DFT results

r²SCAN+rVV10 gives HgGa4As4Se (R3m, No. 160) an a-axis lattice thermal conductivity at 300 K (r2SCAN, phonon BTE) of 5.11 W m-1 K-1, a b-axis κl at T = 300 K obtained by solving the BTE with the r²SCAN functional of 5.11 W m-1 K-1, a c-axis phonon thermal conductivity κph at T = 300 K (Boltzmann transport equation, r²SCAN meta-GGA) of 0.91 W m-1 K-1, a κ-weighted median phonon MFP (r2SCAN, BTE, 300 K) of 18.3 nm, a mean κ_lat at 300 K with no phonon–isotope scattering (r2SCAN phonon BTE) of 3.76 W m-1 K-1 and a proportion of heat-carrying phonon scattering due to four-phonon interactions in an r2SCAN BTE calculation at 300 K of 18.4 %. r2SCAN predicts that LuZnPO (R-3m) has an a-axis lattice thermal conductivity at 300 K (r2SCAN, phonon BTE) of 7.37 W m-1 K-1, a b-axis κl at T = 300 K obtained by solving the BTE with the r²SCAN functional of 7.37 W m-1 K-1, a c-axis phonon thermal conductivity κph at T = 300 K (Boltzmann transport equation, r²SCAN meta-GGA) of 4.18 W m-1 K-1, a κ-weighted median phonon MFP (r2SCAN, BTE, 300 K) of 43.4 nm, a mean κ_lat at 300 K with no phonon–isotope scattering (r2SCAN phonon BTE) of 6.40 W m-1 K-1 and a proportion of heat-carrying phonon scattering due to four-phonon interactions in an r2SCAN BTE calculation at 300 K of 7.3 %. r2SCAN predicts that PbSb2O6-type calcium metaantimonate has an a-axis lattice thermal conductivity at 300 K (r2SCAN, phonon BTE) of 16.66 W m-1 K-1, a b-axis κl at T = 300 K obtained by solving the BTE with the r²SCAN functional of 16.66 W m-1 K-1, a c-axis phonon thermal conductivity κph at T = 300 K (Boltzmann transport equation, r²SCAN meta-GGA) of 6.12 W m-1 K-1, a κ-weighted median phonon MFP (r2SCAN, BTE, 300 K) of 45.4 nm, a mean κ_lat at 300 K with no phonon–isotope scattering (r2SCAN phonon BTE) of 13.31 W m-1 K-1 and a proportion of heat-carrying phonon scattering due to four-phonon interactions in an r2SCAN BTE calculation at 300 K of 3.9 %. r2SCAN predicts that chalcopyrite LiInSe2 (I-42d) has an a-axis lattice thermal conductivity at 300 K (r2SCAN, phonon BTE) of 6.29 W m-1 K-1, a b-axis κl at T = 300 K obtained by solving the BTE with the r²SCAN functional of 6.29 W m-1 K-1, a c-axis phonon thermal conductivity κph at T = 300 K (Boltzmann transport equation, r²SCAN meta-GGA) of 8.52 W m-1 K-1, a κ-weighted median phonon MFP (r2SCAN, BTE, 300 K) of 108.1 nm, a mean κ_lat at 300 K with no phonon–isotope scattering (r2SCAN phonon BTE) of 7.20 W m-1 K-1 and a proportion of heat-carrying phonon scattering due to four-phonon interactions in an r2SCAN BTE calculation at 300 K of 17.5 %. Experiment gives LiInSe2 (Pna21) a thermal conductivity of 4.9 W/(m K) (295 K). r²SCAN+rVV10 gives Ba2TeBr2 (P-3m1, No. 164) an a-axis lattice thermal conductivity at 300 K (r2SCAN, phonon BTE) of 1.62 W m-1 K-1, a b-axis κl at T = 300 K obtained by solving the BTE with the r²SCAN functional of 1.62 W m-1 K-1, a c-axis phonon thermal conductivity κph at T = 300 K (Boltzmann transport equation, r²SCAN meta-GGA) of 1.85 W m-1 K-1, a κ-weighted median phonon MFP (r2SCAN, BTE, 300 K) of 15.0 nm, a mean κ_lat at 300 K with no phonon–isotope scattering (r2SCAN phonon BTE) of 1.70 W m-1 K-1 and a proportion of heat-carrying phonon scattering due to four-phonon interactions in an r2SCAN BTE calculation at 300 K of 10.6 %. r²SCAN+rVV10 predicts that BeCdGe2P4 (I-4, No. 82) has an a-axis lattice thermal conductivity at 300 K (r2SCAN, phonon BTE) of 21.68 W m-1 K-1, a b-axis κl at T = 300 K obtained by solving the BTE with the r²SCAN functional of 21.68 W m-1 K-1, a c-axis phonon thermal conductivity κph at T = 300 K (Boltzmann transport equation, r²SCAN meta-GGA) of 17.73 W m-1 K-1, a κ-weighted median phonon MFP (r2SCAN, BTE, 300 K) of 414.7 nm, a mean κ_lat at 300 K with no phonon–isotope scattering (r2SCAN phonon BTE) of 22.08 W m-1 K-1 and a proportion of heat-carrying phonon scattering due to four-phonon interactions in an r2SCAN BTE calculation at 300 K of 6.8 %. r²SCAN+rVV10 gives CdSiSb2 (I-42d, No. 122) an a-axis lattice thermal conductivity at 300 K (r2SCAN, phonon BTE) of 6.05 W m-1 K-1, a b-axis κl at T = 300 K obtained by solving the BTE with the r²SCAN functional of 6.05 W m-1 K-1, a c-axis phonon thermal conductivity κph at T = 300 K (Boltzmann transport equation, r²SCAN meta-GGA) of 5.50 W m-1 K-1, a κ-weighted median phonon MFP (r2SCAN, BTE, 300 K) of 168.7 nm, a mean κ_lat at 300 K with no phonon–isotope scattering (r2SCAN phonon BTE) of 5.96 W m-1 K-1 and a proportion of heat-carrying phonon scattering due to four-phonon interactions in an r2SCAN BTE calculation at 300 K of 20.6 %. r2SCAN gives CuAlTeSe (Cc, No. 9) an a-axis lattice thermal conductivity at 300 K (r2SCAN, phonon BTE) of 6.49 W m-1 K-1, a b-axis κl at T = 300 K obtained by solving the BTE with the r²SCAN functional of 6.10 W m-1 K-1, a c-axis phonon thermal conductivity κph at T = 300 K (Boltzmann transport equation, r²SCAN meta-GGA) of 7.02 W m-1 K-1, a κ-weighted median phonon MFP (r2SCAN, BTE, 300 K) of 149.6 nm, a mean κ_lat at 300 K with no phonon–isotope scattering (r2SCAN phonon BTE) of 6.66 W m-1 K-1 and a proportion of heat-carrying phonon scattering due to four-phonon interactions in an r2SCAN BTE calculation at 300 K of 13.3 %. r2SCAN gives lithium orthothiophosphate (I-42m, No. 121) an a-axis lattice thermal conductivity at 300 K (r2SCAN, phonon BTE) of 6.00 W m-1 K-1, a b-axis κl at T = 300 K obtained by solving the BTE with the r²SCAN functional of 6.00 W m-1 K-1, a c-axis phonon thermal conductivity κph at T = 300 K (Boltzmann transport equation, r²SCAN meta-GGA) of 5.50 W m-1 K-1, a κ-weighted median phonon MFP (r2SCAN, BTE, 300 K) of 28.1 nm, a mean κ_lat at 300 K with no phonon–isotope scattering (r2SCAN phonon BTE) of 5.89 W m-1 K-1 and a proportion of heat-carrying phonon scattering due to four-phonon interactions in an r2SCAN BTE calculation at 300 K of 14.8 %. r2SCAN gives Cu2HgSnTeS3 (Cm, No. 8) (remark: without scattering by electrons) an a-axis lattice thermal conductivity at 300 K (r2SCAN, phonon BTE) of 1.52 W m-1 K-1, a b-axis κl at T = 300 K obtained by solving the BTE with the r²SCAN functional of 1.75 W m-1 K-1, a c-axis phonon thermal conductivity κph at T = 300 K (Boltzmann transport equation, r²SCAN meta-GGA) of 1.34 W m-1 K-1, a mean κ_lat at 300 K with no phonon–isotope scattering (r2SCAN phonon BTE) of 1.50 W m-1 K-1 and a LTC in the direction of easiest heat flow at 300 K from the phonon Boltzmann equation at the r2SCAN level of 1.75 W m-1 K-1. r2SCAN predicts that Sr3Ga2O6 (strontium gallium oxide) (I4/mmm, No. 139) has an a-axis lattice thermal conductivity at 300 K (r2SCAN, phonon BTE) of 6.20 W m-1 K-1, a b-axis κl at T = 300 K obtained by solving the BTE with the r²SCAN functional of 6.20 W m-1 K-1, a c-axis phonon thermal conductivity κph at T = 300 K (Boltzmann transport equation, r²SCAN meta-GGA) of 4.52 W m-1 K-1, a κ-weighted median phonon MFP (r2SCAN, BTE, 300 K) of 17.1 nm, a mean κ_lat at 300 K with no phonon–isotope scattering (r2SCAN phonon BTE) of 5.65 W m-1 K-1 and a proportion of heat-carrying phonon scattering due to four-phonon interactions in an r2SCAN BTE calculation at 300 K of 7.3 %. r2SCAN gives Mg2NbN3 (magnesium niobium nitride) (C2/c, No. 15) an a-axis lattice thermal conductivity at 300 K (r2SCAN, phonon BTE) of 27.28 W m-1 K-1, a b-axis κl at T = 300 K obtained by solving the BTE with the r²SCAN functional of 13.96 W m-1 K-1, a c-axis phonon thermal conductivity κph at T = 300 K (Boltzmann transport equation, r²SCAN meta-GGA) of 27.06 W m-1 K-1, a κ-weighted median phonon MFP (r2SCAN, BTE, 300 K) of 107.3 nm, a mean κ_lat at 300 K with no phonon–isotope scattering (r2SCAN phonon BTE) of 20.22 W m-1 K-1 and a proportion of heat-carrying phonon scattering due to four-phonon interactions in an r2SCAN BTE calculation at 300 K of 4.3 %. r2SCAN predicts that Na2ZnRhO4 (sodium zinc rhodium oxide) (P2/m, No. 10) (remark: without scattering by electrons or spins) has an a-axis lattice thermal conductivity at 300 K (r2SCAN, phonon BTE) of 5.72 W m-1 K-1, a b-axis κl at T = 300 K obtained by solving the BTE with the r²SCAN functional of 9.62 W m-1 K-1, a c-axis phonon thermal conductivity κph at T = 300 K (Boltzmann transport equation, r²SCAN meta-GGA) of 4.56 W m-1 K-1, a mean κ_lat at 300 K with no phonon–isotope scattering (r2SCAN phonon BTE) of 6.63 W m-1 K-1 and a LTC in the direction of easiest heat flow at 300 K from the phonon Boltzmann equation at the r2SCAN level of 9.62 W m-1 K-1. r2SCAN predicts that orthorhombic strontium stannate (Pnma, No. 62) has an a-axis lattice thermal conductivity at 300 K (r2SCAN, phonon BTE) of 4.96 W m-1 K-1, a b-axis κl at T = 300 K obtained by solving the BTE with the r²SCAN functional of 5.03 W m-1 K-1, a c-axis phonon thermal conductivity κph at T = 300 K (Boltzmann transport equation, r²SCAN meta-GGA) of 4.81 W m-1 K-1, a κ-weighted median phonon MFP (r2SCAN, BTE, 300 K) of 28.3 nm, a mean κ_lat at 300 K with no phonon–isotope scattering (r2SCAN phonon BTE) of 4.97 W m-1 K-1 and a proportion of heat-carrying phonon scattering due to four-phonon interactions in an r2SCAN BTE calculation at 300 K of 10.3 %. As measured, it has a thermal conductivity of 4.5 W/(m K) (polycrystal, 295 K). r2SCAN predicts that Kurrol's salt (NaPO3) (P21/c) has an a-axis lattice thermal conductivity at 300 K (r2SCAN, phonon BTE) of 1.00 W m-1 K-1, a b-axis κl at T = 300 K obtained by solving the BTE with the r²SCAN functional of 1.69 W m-1 K-1, a c-axis phonon thermal conductivity κph at T = 300 K (Boltzmann transport equation, r²SCAN meta-GGA) of 1.00 W m-1 K-1, a κ-weighted median phonon MFP (r2SCAN, BTE, 300 K) of 3.2 nm, a mean κ_lat at 300 K with no phonon–isotope scattering (r2SCAN phonon BTE) of 1.21 W m-1 K-1 and a proportion of heat-carrying phonon scattering due to four-phonon interactions in an r2SCAN BTE calculation at 300 K of 28.6 %. r2SCAN predicts that CaY2Te4 (calcium yttrium telluride) (P2/m, No. 10) has an a-axis lattice thermal conductivity at 300 K (r2SCAN, phonon BTE) of 3.43 W m-1 K-1, a b-axis κl at T = 300 K obtained by solving the BTE with the r²SCAN functional of 4.18 W m-1 K-1, a c-axis phonon thermal conductivity κph at T = 300 K (Boltzmann transport equation, r²SCAN meta-GGA) of 2.44 W m-1 K-1, a κ-weighted median phonon MFP (r2SCAN, BTE, 300 K) of 25.0 nm, a mean κ_lat at 300 K with no phonon–isotope scattering (r2SCAN phonon BTE) of 3.29 W m-1 K-1 and a proportion of heat-carrying phonon scattering due to four-phonon interactions in an r2SCAN BTE calculation at 300 K of 7.3 %. r2SCAN predicts that CuMg2GaS4 (copper magnesium gallium sulfide) (I-42m, No. 121) has an a-axis lattice thermal conductivity at 300 K (r2SCAN, phonon BTE) of 6.85 W m-1 K-1, a b-axis κl at T = 300 K obtained by solving the BTE with the r²SCAN functional of 6.85 W m-1 K-1, a c-axis phonon thermal conductivity κph at T = 300 K (Boltzmann transport equation, r²SCAN meta-GGA) of 5.88 W m-1 K-1, a κ-weighted median phonon MFP (r2SCAN, BTE, 300 K) of 109.5 nm, a mean κ_lat at 300 K with no phonon–isotope scattering (r2SCAN phonon BTE) of 6.60 W m-1 K-1 and a proportion of heat-carrying phonon scattering due to four-phonon interactions in an r2SCAN BTE calculation at 300 K of 13.2 %. r²SCAN+rVV10 predicts that AgZnGaPo3 (Cm, No. 8) (remark: without scattering by electrons; metallic, and in good metals electrons carry most of the heat; the lattice part leaves out scattering by electrons, so may be too high) has an a-axis lattice thermal conductivity at 300 K (r2SCAN, phonon BTE) of 0.81 W m-1 K-1, a b-axis κl at T = 300 K obtained by solving the BTE with the r²SCAN functional of 1.14 W m-1 K-1, a c-axis phonon thermal conductivity κph at T = 300 K (Boltzmann transport equation, r²SCAN meta-GGA) of 0.85 W m-1 K-1, a mean κ_lat at 300 K with no phonon–isotope scattering (r2SCAN phonon BTE) of 0.94 W m-1 K-1 and a LTC in the direction of easiest heat flow at 300 K from the phonon Boltzmann equation at the r2SCAN level of 1.14 W m-1 K-1. r²SCAN+rVV10 gives Ga2BiSb (I-42d) (remark: without scattering by electrons) an a-axis lattice thermal conductivity at 300 K (r2SCAN, phonon BTE) of 14.30 W m-1 K-1, a b-axis κl at T = 300 K obtained by solving the BTE with the r²SCAN functional of 14.30 W m-1 K-1, a c-axis phonon thermal conductivity κph at T = 300 K (Boltzmann transport equation, r²SCAN meta-GGA) of 12.31 W m-1 K-1, a mean κ_lat at 300 K with no phonon–isotope scattering (r2SCAN phonon BTE) of 13.78 W m-1 K-1 and a LTC in the direction of easiest heat flow at 300 K from the phonon Boltzmann equation at the r2SCAN level of 14.30 W m-1 K-1. r²SCAN+rVV10 gives hexagonal gallium(II) telluride (P63/mmc, No. 194) an a-axis lattice thermal conductivity at 300 K (r2SCAN, phonon BTE) of 17.92 W m-1 K-1, a b-axis κl at T = 300 K obtained by solving the BTE with the r²SCAN functional of 17.92 W m-1 K-1, a c-axis phonon thermal conductivity κph at T = 300 K (Boltzmann transport equation, r²SCAN meta-GGA) of 1.79 W m-1 K-1, a κ-weighted median phonon MFP (r2SCAN, BTE, 300 K) of 127.7 nm, a mean κ_lat at 300 K with no phonon–isotope scattering (r2SCAN phonon BTE) of 13.20 W m-1 K-1 and a proportion of heat-carrying phonon scattering due to four-phonon interactions in an r2SCAN BTE calculation at 300 K of 13.4 %. In the lab, GaTe (C2/m) shows a thermal conductivity of 8 W/(m K) (single crystal, 300 K, laser flash). r2SCAN predicts that Al2SiTe (I-42d, No. 122) has an a-axis lattice thermal conductivity at 300 K (r2SCAN, phonon BTE) of 16.28 W m-1 K-1, a b-axis κl at T = 300 K obtained by solving the BTE with the r²SCAN functional of 16.28 W m-1 K-1, a c-axis phonon thermal conductivity κph at T = 300 K (Boltzmann transport equation, r²SCAN meta-GGA) of 14.77 W m-1 K-1, a κ-weighted median phonon MFP (r2SCAN, BTE, 300 K) of 188.4 nm, a mean κ_lat at 300 K with no phonon–isotope scattering (r2SCAN phonon BTE) of 16.59 W m-1 K-1 and a proportion of heat-carrying phonon scattering due to four-phonon interactions in an r2SCAN BTE calculation at 300 K of 8.0 %. r2SCAN gives scheelite-type YAsO4 (I41/a) an a-axis lattice thermal conductivity at 300 K (r2SCAN, phonon BTE) of 12.98 W m-1 K-1, a b-axis κl at T = 300 K obtained by solving the BTE with the r²SCAN functional of 12.98 W m-1 K-1, a c-axis phonon thermal conductivity κph at T = 300 K (Boltzmann transport equation, r²SCAN meta-GGA) of 8.85 W m-1 K-1, a κ-weighted median phonon MFP (r2SCAN, BTE, 300 K) of 29.3 nm, a mean κ_lat at 300 K with no phonon–isotope scattering (r2SCAN phonon BTE) of 11.61 W m-1 K-1 and a proportion of heat-carrying phonon scattering due to four-phonon interactions in an r2SCAN BTE calculation at 300 K of 2.7 %. r2SCAN gives SrCa5O6 (strontium calcium oxide) (C2/m, No. 12) an a-axis lattice thermal conductivity at 300 K (r2SCAN, phonon BTE) of 9.18 W m-1 K-1, a b-axis κl at T = 300 K obtained by solving the BTE with the r²SCAN functional of 8.25 W m-1 K-1, a c-axis phonon thermal conductivity κph at T = 300 K (Boltzmann transport equation, r²SCAN meta-GGA) of 9.47 W m-1 K-1, a κ-weighted median phonon MFP (r2SCAN, BTE, 300 K) of 47.7 nm, a mean κ_lat at 300 K with no phonon–isotope scattering (r2SCAN phonon BTE) of 8.99 W m-1 K-1 and a proportion of heat-carrying phonon scattering due to four-phonon interactions in an r2SCAN BTE calculation at 300 K of 6.9 %. r²SCAN+rVV10 predicts that Bi2AlSe4Br (C2/m, No. 12) has an a-axis lattice thermal conductivity at 300 K (r2SCAN, phonon BTE) of 1.18 W m-1 K-1, a b-axis κl at T = 300 K obtained by solving the BTE with the r²SCAN functional of 2.23 W m-1 K-1, a c-axis phonon thermal conductivity κph at T = 300 K (Boltzmann transport equation, r²SCAN meta-GGA) of 0.46 W m-1 K-1, a κ-weighted median phonon MFP (r2SCAN, BTE, 300 K) of 11.9 nm, a mean κ_lat at 300 K with no phonon–isotope scattering (r2SCAN phonon BTE) of 1.35 W m-1 K-1 and a proportion of heat-carrying phonon scattering due to four-phonon interactions in an r2SCAN BTE calculation at 300 K of 10.0 %. r2SCAN predicts that defect chalcopyrite zinc gallium telluride (I-4, No. 82) has an a-axis lattice thermal conductivity at 300 K (r2SCAN, phonon BTE) of 5.43 W m-1 K-1, a b-axis κl at T = 300 K obtained by solving the BTE with the r²SCAN functional of 5.43 W m-1 K-1, a c-axis phonon thermal conductivity κph at T = 300 K (Boltzmann transport equation, r²SCAN meta-GGA) of 6.28 W m-1 K-1, a κ-weighted median phonon MFP (r2SCAN, BTE, 300 K) of 99.3 nm, a mean κ_lat at 300 K with no phonon–isotope scattering (r2SCAN phonon BTE) of 5.85 W m-1 K-1 and a proportion of heat-carrying phonon scattering due to four-phonon interactions in an r2SCAN BTE calculation at 300 K of 8.0 %. r2SCAN gives BaCdPF (P4/nmm, No. 129) an a-axis lattice thermal conductivity at 300 K (r2SCAN, phonon BTE) of 5.07 W m-1 K-1, a b-axis κl at T = 300 K obtained by solving the BTE with the r²SCAN functional of 5.07 W m-1 K-1, a c-axis phonon thermal conductivity κph at T = 300 K (Boltzmann transport equation, r²SCAN meta-GGA) of 2.77 W m-1 K-1, a κ-weighted median phonon MFP (r2SCAN, BTE, 300 K) of 31.9 nm, a mean κ_lat at 300 K with no phonon–isotope scattering (r2SCAN phonon BTE) of 4.35 W m-1 K-1 and a proportion of heat-carrying phonon scattering due to four-phonon interactions in an r2SCAN BTE calculation at 300 K of 9.8 %. r²SCAN+rVV10 predicts that MgBeSn2As4 (magnesium beryllium tin arsenide) (I-4, No. 82) has an a-axis lattice thermal conductivity at 300 K (r2SCAN, phonon BTE) of 16.42 W m-1 K-1, a b-axis κl at T = 300 K obtained by solving the BTE with the r²SCAN functional of 16.42 W m-1 K-1, a c-axis phonon thermal conductivity κph at T = 300 K (Boltzmann transport equation, r²SCAN meta-GGA) of 14.98 W m-1 K-1, a κ-weighted median phonon MFP (r2SCAN, BTE, 300 K) of 212.3 nm, a mean κ_lat at 300 K with no phonon–isotope scattering (r2SCAN phonon BTE) of 16.55 W m-1 K-1 and a proportion of heat-carrying phonon scattering due to four-phonon interactions in an r2SCAN BTE calculation at 300 K of 9.5 %. r²SCAN+rVV10 predicts that CdAlAsSe (R3m, No. 160) has an a-axis lattice thermal conductivity at 300 K (r2SCAN, phonon BTE) of 12.53 W m-1 K-1, a b-axis κl at T = 300 K obtained by solving the BTE with the r²SCAN functional of 12.53 W m-1 K-1, a c-axis phonon thermal conductivity κph at T = 300 K (Boltzmann transport equation, r²SCAN meta-GGA) of 9.02 W m-1 K-1, a κ-weighted median phonon MFP (r2SCAN, BTE, 300 K) of 52.4 nm, a mean κ_lat at 300 K with no phonon–isotope scattering (r2SCAN phonon BTE) of 11.59 W m-1 K-1 and a proportion of heat-carrying phonon scattering due to four-phonon interactions in an r2SCAN BTE calculation at 300 K of 17.9 %. r²SCAN+rVV10 gives Ba4Bi2O (barium bismuth oxide) (I4mm, No. 107) an a-axis lattice thermal conductivity at 300 K (r2SCAN, phonon BTE) of 1.61 W m-1 K-1, a b-axis κl at T = 300 K obtained by solving the BTE with the r²SCAN functional of 1.61 W m-1 K-1, a c-axis phonon thermal conductivity κph at T = 300 K (Boltzmann transport equation, r²SCAN meta-GGA) of 0.79 W m-1 K-1, a κ-weighted median phonon MFP (r2SCAN, BTE, 300 K) of 15.1 nm, a mean κ_lat at 300 K with no phonon–isotope scattering (r2SCAN phonon BTE) of 1.34 W m-1 K-1 and a proportion of heat-carrying phonon scattering due to four-phonon interactions in an r2SCAN BTE calculation at 300 K of 11.8 %. r²SCAN+rVV10 predicts that ilmenite cadmium titanium oxide has an a-axis lattice thermal conductivity at 300 K (r2SCAN, phonon BTE) of 7.04 W m-1 K-1, a b-axis κl at T = 300 K obtained by solving the BTE with the r²SCAN functional of 7.04 W m-1 K-1, a c-axis phonon thermal conductivity κph at T = 300 K (Boltzmann transport equation, r²SCAN meta-GGA) of 6.01 W m-1 K-1, a κ-weighted median phonon MFP (r2SCAN, BTE, 300 K) of 60.9 nm, a mean κ_lat at 300 K with no phonon–isotope scattering (r2SCAN phonon BTE) of 6.77 W m-1 K-1 and a proportion of heat-carrying phonon scattering due to four-phonon interactions in an r2SCAN BTE calculation at 300 K of 8.2 %. r2SCAN predicts that YCrO3 (Pnma) (remark: without scattering by spins) has an a-axis lattice thermal conductivity at 300 K (r2SCAN, phonon BTE) of 9.59 W m-1 K-1, a b-axis κl at T = 300 K obtained by solving the BTE with the r²SCAN functional of 9.62 W m-1 K-1, a c-axis phonon thermal conductivity κph at T = 300 K (Boltzmann transport equation, r²SCAN meta-GGA) of 9.77 W m-1 K-1, a mean κ_lat at 300 K with no phonon–isotope scattering (r2SCAN phonon BTE) of 9.69 W m-1 K-1 and a LTC in the direction of easiest heat flow at 300 K from the phonon Boltzmann equation at the r2SCAN level of 9.77 W m-1 K-1. r2SCAN gives Nd3ScO6 (neodymium scandium oxide) (R-3, No. 148) an a-axis lattice thermal conductivity at 300 K (r2SCAN, phonon BTE) of 8.69 W m-1 K-1, a b-axis κl at T = 300 K obtained by solving the BTE with the r²SCAN functional of 8.69 W m-1 K-1, a c-axis phonon thermal conductivity κph at T = 300 K (Boltzmann transport equation, r²SCAN meta-GGA) of 7.59 W m-1 K-1, a κ-weighted median phonon MFP (r2SCAN, BTE, 300 K) of 107.8 nm, a mean κ_lat at 300 K with no phonon–isotope scattering (r2SCAN phonon BTE) of 8.41 W m-1 K-1 and a proportion of heat-carrying phonon scattering due to four-phonon interactions in an r2SCAN BTE calculation at 300 K of 2.4 %.